Calculations on Cl8 Cr2 Se1 in C2/m with r²SCAN+rVV10 yield a mass per unit volume of 2.94 g/cc, an E_hull (compound itself excluded from the hull) of 69 meV/atom and a cohesive energy (E_coh) of 3.09 eV per atom.
Calculations on Fe1 H7 La1 in R3m with DFT-r2SCAN yield a formation enthalpy of -0.33 eV per atom.
With DFT-HSE06, we obtain for Rb1 Se6 Sn2 Tl1 in P1 a calculated smallest valence-to-conduction band separation at the same k-point of 1.94 eV.
Calculations on B12 Cr2 V3 in R-3m with DFT-r2SCAN yield a mass per unit volume of 4.69 g/cc, a cohesive energy (E_coh) of 6.12 eV per atom and a DOS at E_F of 0.082 per eV per atom.
Calculations on Al2 I2 La3 in C2/m with DFT-PBE yield a volume of 33.0 Å3/atom. In experiments on it, the volume is 32.04 Å³/atom (diffraction).
With r²SCAN+U, we obtain for Cr2 F6 Rb1 in C2 a magnetization M of 0.00 μB per atom.
With r²SCAN+rVV10, we obtain for delafossite LaCuO2 in R-3m a modulus of rigidity of 26 GPa and a Young's modulus of 72 GPa.
Calculations on B1 Mo1 Os1 in Pnma with DFT-PBE yield a bulk elastic modulus of 321 GPa.
Calculations on Ba1 Hf1 Lu2 O6 in P2_1 with DFT-HSE06 yield a formation enthalpy of -3.46 eV per atom.
With DFT-r2SCAN, we obtain for Bi1 La1 O6 Ra2 in P4/mnc a mass per unit volume of 8.43 g/cc, an E_hull (compound itself excluded from the hull) of -96 meV/atom and a cohesive energy (E_coh) of 5.16 eV per atom.
With DFT-r2SCAN, we obtain for Cu1 Ir1 Mo2 Ti4 in P4/mmm a modulus of rigidity of 82 GPa and a Young's modulus of 215 GPa.
With DFT-r2SCAN, we obtain for C1 N4 Th2 in P-1 (NSP calculation) a bulk elastic modulus of 127 GPa.
Calculations on Th2Pd2Sn in P4/mbm with DFT-r2SCAN yield a mass per unit volume of 11.02 g/cc, an E_hull (compound itself excluded from the hull) of -17 meV/atom, a cohesive energy (E_coh) of 5.56 eV per atom and a DOS at E_F of 0.46 per eV per atom.
With DFT-HSE06, we obtain for Cd2AsP3 in Pc a calculated band gap of 2.04 eV.
Calculations on Cr5 Se8 Tl1 in C2/m with DFT-r2SCAN yield a maximum local magnetic moment of 2.94 Bohr magnetons, a magnetisation μ_0M of 0.57 T and an E(lowest non-FM order) − E(FM) of 4 meV per magnetic atom.
With DFT-PBE, we obtain for sodium aluminium hydride in P3_121 a magnetization M of 0.00 μB per atom.
With DFT-r2SCAN, we obtain for Cu1 K4 Ni1 S4 in I222 a volume of 25.2 Å3/atom.
With r²SCAN+rVV10, we obtain for F1 I1 O1 Pb2 in Cmme a magnetization M of 0.00 μB per atom.
Calculations on SrIn2P2 in P63/mmc with DFT-PBE yield a magnetization M of 0.00 μB per atom.
Calculations on Ba1 Hg1 O2 in P-6m2 with DFT-r2SCAN yield a magnetization M of 0.00 μB per atom.
Calculations on Ta3Co8Be3 in Fm-3m (no spin) with DFT-r2SCAN yield a mass per unit volume of 11.11 g/cc, a cohesive energy (E_coh) of 5.33 eV per atom and a DOS at E_F of 0.95 per eV per atom.
With DFT-r2SCAN, we obtain for Ge1 Sb1 V1 in P4/nmm a formation enthalpy of -0.16 eV per atom.
Calculations on SrMnCl4 in I41/a with r²SCAN+U yield a calculated band gap of 5.08 eV.
Calculations on SrBiCo2O6 in C2 with DFT-r2SCAN yield a mass per unit volume of 5.94 g/cc, an E_hull (compound itself excluded from the hull) of 166 meV/atom and a cohesive energy (E_coh) of 4.60 eV per atom.